{"compound": "tetragonal Mg₃ZnO₄", "space_group": "P4/mmm", "system": "P = 5 GPa", "method": "PBE+D3", "mean atomic volume [Å³ per atom]": 9.2}
{"compound": "trigonal InAl₅N₆", "space_group": "P3m1", "system": "P = 10 GPa", "method": "PBEsol", "mean atomic volume [Å³ per atom]": 10.7}
{"compound": "tetragonal In₃GaAl₂Sb₆", "space_group": "P4̄m2", "method": "r²SCAN", "mean atomic volume [Å³ per atom]": 32.1}
{"compound": "rhombohedral PbZnTe₂", "space_group": "R3m", "method": "PET-OMat-S (machine-learned potential)", "mean atomic volume [Å³ per atom]": 37.8}
{"compound": "trigonal BeZnO₂", "space_group": "P3m1", "system": "[11̄00] axis strained uniaxially by -0.5%", "method": "PET-OMAD-S+D3(BJ) (machine-learned potential)", "mean atomic volume [Å³ per atom]": 9.0}
{"compound": "zinc-blende ZnTe", "method": "PET-OMat-S+D3(BJ) (machine-learned potential)", "mean atomic volume [Å³ per atom]": 28.2, "experimental value": "volume 28.22 Å³/atom (diffraction)"}
{"compound": "cubic BaZrO₃", "space_group": "Pm3̄m", "system": "(001) in-plane biaxial strain of +0.75%", "method": "CHGNet 0.3.0 (machine-learned potential)", "mean atomic volume [Å³ per atom]": 15.6, "experimental value": "unstrained BaZrO3 (Pm-3m): volume 14.73 Å³/atom (diffraction)"}
{"compound": "tetragonal CaHfSb₂S₂", "space_group": "P4mm", "method": "PET-MAD-S 1.6 (machine-learned potential)", "mean atomic volume [Å³ per atom]": 23.0}